DFT results

formula, space group, case, theory, remark, volume per atom [Å³ per atom], observed
Ni6SnPb, Cmmm, -, PET-OMat-S (machine-learned potential), -, 13.3, -
BeHgS2, P-4m2, -2.25% uniaxial strain along [001], PET-MAD-S 1.6 (machine-learned potential), -, 19.4, -
In₂Ga₅P₃As₄, R3m, -, DFT (PBEsol), -, 23.1, -
Ir₄As₄Te₃Se, R3, -, DFT (PBEsol), -, 19.1, -
Ti2HfVGe2, P-4m2, -, vdW-DF3-opt2, -, 16.4, -
anti-ThCr2Si2-type Er2BiO2, I4/mmm, -, TM, -, 19.7, -
Hg₄ZnSeTe₄, R3m, -, vdW-DF-cx, -, 32.5, -
HfZrRh₂Sb₂, R3m, -, DFT (PBEsol), -, 20.3, -
4H-tin disulfide, P6₃mc, at 4 GPa, DFT-LDA, -, 19.9, -
silver cadmium iodide, I-42m, +2.4% biaxial strain in the (100) plane, r2SCAN+D4, -, 37.8, -
Y₂ZrScP₂, Immm, -0.8% biaxial strain in the (001) plane, HSE06 hybrid DFT, -, 20.6, -
Y₄ZnGe₃, P4/mmm, -, r2SCAN meta-GGA, -, 22.5, -
NbNiB, P-62m, -, r2SCAN meta-GGA, -, 11.0, NbNiB (Cmcm): volume = 11.41 Å³/atom (diffraction)
SnNb2O6, C2/c, -, SevenNet-0 (machine-learned potential), -, 13.7, volume = 12.87 Å³/atom (diffraction)
Zr2PdAs3, P-4m2, -, r2SCAN meta-GGA, -, 18.9, -
Mn, R-3m, at 10 GPa, r2SCAN meta-GGA, -, 10.1, Mn (I-43m) at ambient pressure: volume = 12.20 Å³/atom (diffraction)
PtIrNi₂Al₄, Pmm2, -, DFT (PBEsol), -, 12.8, -
Mg₃Sc₄Rh, P4/mmm, -, SevenNet-0 (machine-learned potential), doubtful: it relaxed to a cell whose proportions differ from the given one's by over 8%, 21.5, -
cuprite (copper(I) oxide), -, -, SevenNet-0 (machine-learned potential), -, 13.1, volume = 12.97 Å³/atom (diffraction)
Ag₂CuIn, Pmmm, -, HISS, -, 17.2, -
wurtzite SiGe, -, -, SevenNet-0 (machine-learned potential), -, 22.1, -
Nb₆RuAu, Pm-3, -, SevenNet-l3i5 (machine-learned potential), -, 17.8, -
SrIrRhO₆, P312, -, DFT (PBEsol), -, 13.6, -
Nb₆InSn, Pm-3, -1% uniaxial strain along [001], r2SCAN meta-GGA, -, 18.6, -
CaTiSb₂, R3m, -, r2SCAN meta-GGA, -, 26.6, -
Ti2InC, P63/mmc, -2.25% uniaxial strain along [0001], PET-OMat-S (machine-learned potential), -, 15.0, -
TiClI₃, P6₃mc, at 1.5 GPa, rVV10, -, 35.8, -
La₃FeGe, P4mm, -, AM05, -, 26.5, -
Pb5STe4, R3m, -, PET-OMat-S (machine-learned potential), doubtful: it relaxed to a cell whose proportions differ from the given one's by over 8%, 44.1, -
InGaAl₃Sb₅, Imm2, -, PET-OMat-S (machine-learned potential), -, 31.4, -
YPd₂Zn, Fm-3m, -, PET-OMAD-S (machine-learned potential), -, 17.2, -
YSc₂InN, P4/mmm, -, HISS, -, 19.1, -